Simulation summary

r2SCAN gives CoCuAl (I4mm, tetragonal) a cell length a of 2.840 angstrom, a unit cell dimension c of 8.603 angstrom, a mass per unit volume of 7.153 g/cc, a mean distance to the closest neighbouring atom of 2.432 angstrom, a shortest bond length from Cu to its first coordination sphere of 2.484 angstrom and a d_max from Cu to its first coordination shell of 2.840 angstrom.
r2SCAN gives Ca2AuO2I (R-3m) (+0.75% biaxial strain in the (10-10) plane) a cell length a of 3.874 angstrom, a unit cell dimension c of 29.96 angstrom, a mass per unit volume of 5.540 g/cc, a mean distance to the closest neighbouring atom of 2.329 angstrom, a shortest bond length from O to its first coordination sphere of 2.019 angstrom and a d_max from O to its first coordination shell of 2.019 angstrom.
HSE06 gives InGa4P3Sb2 (Imm2, orthorhombic) (uniaxial strain ε = +0.8% along [001]) a cell length a of 4.080 angstrom, a lattice parameter b of 4.104 angstrom, a unit cell dimension c of 29.43 angstrom, a mass per unit volume of 4.921 g/cc, a mean distance to the closest neighbouring atom of 2.473 angstrom and a shortest bond length from In to its first coordination sphere of 2.553 angstrom.
r2SCAN+D3(BJ) gives HfSSe (C2/m) (at 1.5 GPa) a cell length a of 24.32 angstrom, a lattice parameter b of 3.659 angstrom, a unit cell dimension c of 6.325 angstrom, a mass per unit volume of 7.046 g/cc, a mean distance to the closest neighbouring atom of 2.566 angstrom and a shortest bond length from Se to its first coordination sphere of 2.644 angstrom.
HSE06 gives chalcopyrite ZnSiP2 (I-42d) (-1.6% biaxial strain in the (001) plane) a cell length a of 5.317 angstrom, a unit cell dimension c of 10.62 angstrom, a mass per unit volume of 3.439 g/cc, a mean distance to the closest neighbouring atom of 2.274 angstrom, a shortest bond length from P to its first coordination sphere of 2.246 angstrom and a d_max from P to its first coordination shell of 2.359 angstrom. In experiments on unstrained ZnSiP2 (I-42d), a = 5.4, c = 10.44 Å and the density is 3.39 g/cm³ (X-ray).
r2SCAN+rVV10 gives Ga2B4N5P (P3m1, trigonal) a cell length a of 2.772 angstrom, a unit cell dimension c of 18.61 angstrom, a mass per unit volume of 3.804 g/cc and a mean distance to the closest neighbouring atom of 1.703 angstrom.
PBEsol gives MnFeGe (P63/mmc, hexagonal) a cell length a of 4.044 angstrom, a unit cell dimension c of 4.952 angstrom, a mass per unit volume of 8.684 g/cc, a mean distance to the closest neighbouring atom of 2.382 angstrom, a shortest bond length from Fe to its first coordination sphere of 2.335 angstrom and a d_max from Fe to its first coordination shell of 2.643 angstrom. Experimentally, MnFeGe (P63/mmc) has a = 4.104, c = 5.223 Å (MnGeNi type, hexagonal).
r2SCAN gives η-AuSn4 (Ccce, orthorhombic) (uniaxial strain ε = +1.2% along [100]) a cell length a of 6.570 angstrom, a lattice parameter b of 11.96 angstrom, a unit cell dimension c of 6.521 angstrom, a mass per unit volume of 8.707 g/cc, a mean distance to the closest neighbouring atom of 2.900 angstrom and a shortest bond length from Au to its first coordination sphere of 2.900 angstrom. In the lab, AuSn4 (Ccce) shows a = 6.547, b = 11.757, c = 6.496 Å (X-ray diffraction, on the paper's own axes). In the lab, unstrained AuSn4 (η, PtSn4 type, Aea2) shows a density of 9.2 g/cm³.
r2SCAN gives gallium antimonide (Pa-3, cubic) ((111)-plane biaxial strain: -1.6%) a cell length a of 7.456 angstrom, a mass per unit volume of 6.140 g/cc, a mean distance to the closest neighbouring atom of 2.622 angstrom, a shortest bond length from Ga to its first coordination sphere of 2.620 angstrom, a d_max from Ga to its first coordination shell of 2.698 angstrom and a strain perpendicular to the (111) plane of 0.889 %. As measured, unstrained GaSb (sphalerite, F-43m) has a density of 5.619 g/cm³.
r2SCAN gives Li2CaGe (Fm-3m, cubic) a cell length a of 6.589 angstrom, a mass per unit volume of 2.939 g/cc and a mean distance to the closest neighbouring atom of 2.853 angstrom.
r2SCAN predicts that rock-salt mercury(II) oxide has a cell length a of 4.875 angstrom, a mass per unit volume of 12.42 g/cc, a mean distance to the closest neighbouring atom of 2.438 angstrom, a shortest bond length from Hg to its first coordination sphere of 2.438 angstrom and a d_max from Hg to its first coordination shell of 2.438 angstrom. When HgO (Pnma) is measured, the density is 11.14 g/cm³ (298 K).
r2SCAN gives ScPd6Sn2 (P-62m) a cell length a of 7.484 angstrom, a unit cell dimension c of 3.114 angstrom, a mass per unit volume of 10.12 g/cc and a mean distance to the closest neighbouring atom of 2.680 angstrom.
PBEsol gives LaSmRh4Si4 (Cmmm, orthorhombic) ((010)-plane biaxial strain: -0.5%) a cell length a of 5.730 angstrom, a lattice parameter b of 10.20 angstrom, a unit cell dimension c of 5.730 angstrom, a mass per unit volume of 8.063 g/cc, a mean distance to the closest neighbouring atom of 2.536 angstrom and a shortest bond length from Rh to its first coordination sphere of 2.384 angstrom.
PBEsol gives Fe5Ge2 (Ibam, orthorhombic) ((001)-plane biaxial strain: -1%) a cell length a of 5.605 angstrom, a lattice parameter b of 11.03 angstrom, a unit cell dimension c of 5.324 angstrom, a mass per unit volume of 8.568 g/cc, a mean distance to the closest neighbouring atom of 2.417 angstrom and a shortest bond length from Fe to its first coordination sphere of 2.410 angstrom.
r2SCAN+D3(BJ) gives C12H4F4Cl2O2 (P-1, triclinic) a cell length a of 5.661 angstrom, a lattice parameter b of 5.698 angstrom, a unit cell dimension c of 9.393 angstrom, a mass per unit volume of 1.832 g/cc, a mean distance to the closest neighbouring atom of 1.267 angstrom and a shortest bond length from C to its first coordination sphere of 1.082 angstrom.
HSE06+D3 gives CBrAs (R3m, rhombohedral) a cell length a of 6.983 angstrom, a unit cell dimension c of 7.197 angstrom, a mass per unit volume of 2.735 g/cc, a mean distance to the closest neighbouring atom of 1.698 angstrom, a shortest bond length from As to its first coordination sphere of 1.656 angstrom and a d_max from As to its first coordination shell of 1.656 angstrom.